Calculated properties

We ran GGA-PBE on delafossite AgAlO2 [R-3m] and found that its calculated band gap is 1.40 eV. Experiment gives it a band gap of 3.2 eV (3-layer polytype, powder, diffuse reflectance). We ran r²SCAN on Na2PdTe [Cmcm] and found that its calculated band gap is 0.18 eV. When CaNH [Pnma] is calculated with GW (G₀W₀@r2SCAN), the calculated band gap is 4.08 eV. When YbNi2Ge2 [I4/mmm] is calculated with r²SCAN, the calculated band gap is 0.00 eV. Measurements on it find a band gap of 0 eV (a metal, no gap). When NaPF6 [R3] is calculated with r²SCAN, the calculated band gap is 8.61 eV. When HfZrO2S2 [R-3m] is calculated with GW (G₀W₀@r2SCAN), the calculated band gap is 2.48 eV. We ran GGA-PBE on B6Sb [Pm-3m] and found that its calculated band gap is 0.00 eV. When suredaite (PbSnS3) (start: r²SCAN) is calculated with GW (G₀W₀@r2SCAN), the calculated band gap is 1.78 eV. As measured, it has a band gap of 1.05 eV (orthorhombic). We ran HSE on NbSe2Br2 [P-1] and found that its calculated band gap is 1.90 eV. We ran HSE on CsBeIrF6 [P2_1/m] and found that its calculated band gap is 3.88 eV. We ran HSE on PtSnS [R3] and found that its calculated band gap is 1.24 eV. We ran r2SCAN+U on TlCrF4 [C2/c] and found that its calculated band gap is 3.10 eV. When K2PbCl6 [Fm-3m] is calculated with HSE, the calculated band gap is 2.21 eV. We ran HSE on AlSI [Pca21] and found that its calculated band gap is 4.04 eV. We ran GW (G₀W₀@r2SCAN) on Ba2MgMoO6 [P-3m1] (start: r²SCAN) and found that its calculated band gap is 3.96 eV. In experiments on Ba2MgMoO6 (Fm-3m), the band gap is 2.7 eV (powder, diffuse reflectance). When LaMnCuGe2 [Cccm] is calculated with r²SCAN, the calculated band gap is 0.00 eV. When alpha-TiNI [Pmmn] is calculated with r2SCAN+rVV10, the calculated band gap is 0.06 eV. When CsLa2CuSe4 [Cmcm] is calculated with HSE, the calculated band gap is 1.79 eV. We ran r2SCAN+U on CrV5O6 [P-1] and found that its calculated band gap is 1.28 eV. We ran HSE06 with spin-orbit coupling on MgI2 [Fd-3m] and found that its calculated band gap is 3.83 eV. We ran HSE on PbCu2SiS4 [I-42m] and found that its calculated band gap is 1.76 eV. Experimentally, PbCu2SiS4 (α, trigonal) has a band gap of 1.69 eV. We ran HSE06+D3 on K2PtBr4 [P4/mmm] and found that its calculated band gap is 2.75 eV. When TlAgTe2 [I-42d] is calculated with HSE, the calculated band gap is 0.07 eV. As measured, TlAgTe2 (phase not stated) has a band gap of 0.6 eV. We ran r2SCAN+U on RbV2F6 [Imma] and found that its calculated band gap is 0.00 eV.